We ran r2SCAN+rVV10 on Rb3AsSe4 in I-43m and found that its crystallographic density Dx is 3.95 g/cm3, its energy relative to the most stable decomposition products is 37 meV per atom and its cohesive energy is 3.00 eV per atom.

We ran r2SCAN+rVV10 on Se1 Sn1 in I4mm and found that its average volume per atom is 27.0 Å^3/atom. Measurements on Se1 Sn1 (Fm-3m) find a volume of 27.27 Å³/atom (diffraction).

When Br4 Se9 V4 in P4/nmm is calculated with r2SCAN+rVV10, the ΔEf is -0.76 eV per atom.

We ran r2SCANh on Hg1 O4 S1 in C2/c and found that its ΔEf is -1.10 eV per atom. Experimentally, Hg1 O4 S1 (Pmn21) has a formation enthalpy of -707.5 kJ/mol (298 K).

We ran r2SCAN+rVV10 on SrMg2Sb2 in P-3m1 and found that its net magnetic moment μ is 0.00 μ_B/atom.

When H5 K2 Mn1 Na1 in I4/mcm is calculated with r²SCAN, the average volume per atom is 17.2 Å^3/atom.

We ran r²SCAN on NiSbSe in P213 and found that its crystallographic density Dx is 7.59 g/cm3, its energy relative to the most stable decomposition products is -15 meV per atom, its cohesive energy is 3.55 eV per atom and its electronic DOS g(EF) is 0.46 per eV per atom.

We ran r²SCAN on Ca1 Cd1 P8 in P1 and found that its crystallographic density Dx is 3.02 g/cm3, its energy relative to the most stable decomposition products is 12 meV per atom and its cohesive energy is 3.39 eV per atom.

We ran r2SCAN+U+rVV10 on VTcBr2Cl4 in C2/m and found that its net magnetic moment μ is 0.00 μ_B/atom.

When Nd2RuOs3B4 in C2 is calculated with GGA-PBE, the crystallographic density Dx is 10.99 g/cm3, the energy relative to the most stable decomposition products is -3 meV per atom and the electronic DOS g(EF) is 0.39 per eV per atom.

We ran r²SCAN on Eu2 S4 Si1 in P2₁/m and found that its crystallographic density Dx is 4.51 g/cm3, its energy relative to the most stable decomposition products is 49 meV per atom and its cohesive energy is 4.70 eV per atom. As measured, Eu2 S4 Si1 (P21/m) has a density of 4.563 g/cm³ (monoclinic, 100 K, calculated from X-ray cell).

We ran r²SCAN on Ca1 H4 Zn1 in I4̄2m and found that its average volume per atom is 11.7 Å^3/atom.

When ilmenite-type MgSnO₃ in R3̄ is calculated with HSE, the computed smallest valence-to-conduction band separation at the same k-point is 4.73 eV.

We ran r²SCAN on O6 Sn3 W1 in R3m and found that its average volume per atom is 18.2 Å^3/atom.

We ran r²SCAN on Pd1 Rh1 Si1 in Pnma and found that its ΔEf is -0.75 eV per atom.

When Au4 Sn5 in P6₃/mmc is calculated with r²SCAN, the net magnetic moment μ is 0.00 μ_B/atom.